Computed values

1. Ti₃Mo₂Pt (space group P4/mmm): EAM (force field) volume 16.4 Å^3/atom
2. La₃Sb₂S (space group P3̄m1): DFT-LDA volume 29.7 Å^3/atom
3. TiCrNiAl (space group F4̄3m), -1.2% uniaxial strain parallel to [001]: MACE-MPA-0 (machine-learned potential) volume 13.3 Å^3/atom
4. Ge₃Si₂ (space group R3̄m): CAM-B3LYP volume 21.6 Å^3/atom
5. baddeleyite-type TiO2 (space group P21/c), +1.5% biaxial strain in the (001) plane: HSE06 hybrid DFT volume 9.9 Å^3/atom; vs lab value: unstrained TiO2 (P21/c): volume = 8.68 Å³/atom (diffraction)
6. Li2AgAsS4 (space group I-42m), +4.5% biaxial strain in the (100) plane: GGA-PBEsol volume 20.9 Å^3/atom
7. W₂Nb₂CN (space group P3m1): PET-MAD-S 1.6 (machine-learned potential) volume 13.1 Å^3/atom
8. NbNi₂Zn₃ (space group P4/mmm): r2SCAN meta-GGA volume 13.0 Å^3/atom
9. W₂GeSi (space group Fm3̄m): MACE-MPA-0 (machine-learned potential) volume 15.0 Å^3/atom
10. Zr₂CB (space group Pmma): SevenNet-0 (machine-learned potential) volume 13.9 Å^3/atom
11. KNaAsH (space group P3m1): vdW-DF2 volume 26.2 Å^3/atom
12. K₅BrI₄ (space group I4/mmm): PET-MAD-S 1.6 (machine-learned potential) volume 42.8 Å^3/atom
13. PtAu₂Cu₉ (space group P3̄m1): EAM (force field) volume 12.6 Å^3/atom
14. Al₂NP (space group R3m): revTPSS volume 15.1 Å^3/atom
15. K₂CuF₂Br₂ (space group C2/m): HSE06 hybrid DFT volume 23.2 Å^3/atom
16. Ir₄Bi₄TeSe₃ (space group R3): GGA-PBEsol volume 21.4 Å^3/atom
17. Zn3S2Te (space group I-4m2), +1.2% biaxial strain in the (001) plane: HSE06 hybrid DFT volume 22.9 Å^3/atom
18. Zr₂InZn (space group P4/mmm): GGA-PBEsol volume 19.5 Å^3/atom
19. La3AuGa2 (space group P4/mmm), -0.75% biaxial strain in the (001) plane: DFT-LDA volume 24.6 Å^3/atom
20. Al₃Pt (space group Pm3̄m): HSE06 hybrid DFT volume 14.9 Å^3/atom
21. Si₂GeSn (space group R3̄m): r2SCAN+SOC volume 24.3 Å^3/atom
22. arsenopyrite-type FeAsTe: PET-OMat-S (machine-learned potential) volume 18.1 Å^3/atom
23. Mg₅S₄Te (space group I4̄m2), under biaxial strain of -2% in the (001) plane: DFT-LDA volume 24.0 Å^3/atom
24. Zr2FeZn3 (space group R-3m): MACE-MPA-0 (machine-learned potential) volume 16.1 Å^3/atom
25. RbIrF₆ (space group R3̄m): SevenNet-0 (machine-learned potential) volume 17.4 Å^3/atom
26. beta-ZrMo₂O₈: r2SCAN meta-GGA volume 13.1 Å^3/atom; vs lab value: volume = 13.00 Å³/atom (diffraction)
27. Ti₄N (space group Cmmm): HSE06 hybrid DFT volume 14.4 Å^3/atom
28. Sc₄SbTe₄ (space group C2/m), -1% uniaxial strain parallel to [001]: r2SCAN meta-GGA volume 27.9 Å^3/atom
29. In₄AlP₅ (space group I4̄m2): GGA-PBEsol volume 24.3 Å^3/atom
30. Sn₄Ge₇Si (space group P3m1): HSE06 hybrid DFT volume 26.5 Å^3/atom
31. ScTaN₂O (space group Pmc2₁): PET-OMat-S (machine-learned potential) volume 12.3 Å^3/atom
32. SnPtMo2S8 (space group P-6m2): HSE06+D3(BJ) volume 18.1 Å^3/atom